Calculated properties

B1WC predicts that β-InSe (at p = 2 GPa) has a computed band gap of 1.24 eV. In experiments on InSe (P63/mmc) at ambient pressure, the band gap is 1.34 eV (12 K, photoluminescence).
N12-SX gives CoNiK$_{2}$H$_{6}$ (P$\bar{3}$m1, #164) a computed band gap of 0.00 eV.
DFT-HSE06 gives IrS2 (P42/mnm) (remark: doubtful: it includes the strain energy of another functional's geometry) an energy of formation of -0.23 eV/atom. In experiments on IrS2 (Pnma), the formation enthalpy is -138 kJ/mol, or -0.4768 eV/atom.
EAM (force field) predicts that NiAgCu6 (P2/m) has a bulk modulus of 114 GPa.
PET-OMat-S (machine-learned potential) gives Mn3Fe3PtCo (P4mm) an elastic constant C44 of 115.1 GPa, a Poisson's ratio (Hill average) of 0.190, a longitudinal speed of sound in a polycrystal of 4.431 km/s, a transverse speed of sound in a polycrystal of 2.742 km/s and an elastic Debye temperature of 394.4 K.
DFT-r2SCAN predicts that La4AlSiNO8 (P21/c) (remark: doubtful) has a hole mass (harmonic mean over directions) of 3.487 m_e.
DFT-r2SCAN predicts that NbMo8 (I4/mmm) has a density of states within about 0.2 eV of the Fermi level of 0.500 states/eV per atom.
r²SCAN+rVV10 predicts that RuSe$_{4}$ (C2/m, #12) ((001) biaxial strain, ε = +1.5%) has a computed band gap of 0.00 eV.
DFT-HSE06 gives MnNiZn2 (I4/mmm) (at 3 GPa) (remark: doubtful: it relaxed to a cell whose proportions differ from the given one's by over 8%) a computed band gap of 0.00 eV.
DFT-r2SCAN gives LiGdS$_{2}$ (R$\bar{3}$m, #166) a computed band gap of 1.91 eV.
r²SCAN+rVV10 gives InPbIO6 (P312) a mean electron mass of 0.51 m_e.
DFT-r2SCAN predicts that MoNb$_{10}$ (C2/m, #12) (at p = 6 GPa) has a density of states within about 0.4 eV of the Fermi level of 1.215 states/eV per atom.
r²SCAN+D3(BJ) predicts that Al2B4N3As3 (Amm2) has a mean electron mass of 0.43 m_e.
SevenNet-l3i5 (machine-learned potential) gives In$_{2}$Cu$_{4}$TiSc (I4mm, #107) an energy of formation of -0.12 eV/atom.
DFT-r2SCAN predicts that SbGaS2Se (Cm) (remark: doubtful) has a hole mass (harmonic mean over directions) of 0.874 m_e.
DFT (LDA) gives W2Fe3As (P63/mmc) (spins 120° order) a density of states within about 0.4 eV of the Fermi level of 1.429 states/eV per atom, a largest spin moment on one atom of 0.535 μB and an energy relative to the parallel start of 19.16 meV per Fe atom.
PET-OMat-S (machine-learned potential) gives Ta$_{4}$SrO$_{11}$ (P6$_{3}$22, #182) (at p = 12 GPa) a volume of 12.6 Å³/atom. Measurements on Ta4SrO11 (P6322) at ambient pressure find a volume of 13.05 Å³/atom (295 K, diffraction).
optB86b-vdW predicts that PtMnSe$_{3}$S (Pm, #6) (spiral order, spins rotating in 120° steps) has a density of states within about 0.4 eV of the Fermi level of 0.466 states/eV per atom, a largest spin moment on one atom of 2.768 μB and an energy relative to the parallel start of -12.45 meV per Mn atom.
LDA+SOC predicts that Mn$_{2}$VGe (P4/mmm, #123) ((100) biaxial strain, ε = +1.2%) has a density of states within about 0.2 eV of the Fermi level of 0.894 states/eV per atom, a largest spin moment on one atom of 0.550 μB and a largest orbital moment on one atom, in size of 0.010 μB.
DFT-HSE06 gives VTiSi (P4/nmm, #129) (fixed HfVSi cell) a computed band gap of 0.00 eV.
DFT-r2SCAN predicts that Pb$_{7}$SnIr$_{2}$ (Cm, #8) (under biaxial strain of +1.5% in the (001) plane, other dimensions fixed) has a density of states within about 0.2 eV of the Fermi level of 0.427 states/eV per atom and a mean in-plane stress, positive in tension of 2.182 GPa.
r²SCAN-L gives Mn$_{2}$WGe (P4/mmm, #123) ((001) biaxial strain, ε = +1.5%) a volume of 13.0 Å³/atom.
DFT-PBEsol predicts that Ru2CoPt4Cu (P4/mmm) has a net moment of 0.47 μB/atom.
DFT-HSE06 predicts that N-Nb$_{2}$O$_{5}$ (remark: doubtful: the result may have an error that comes from the set-up or the analysis) has a longest distance from Nb to its first shell of neighbours of 2.318 Å.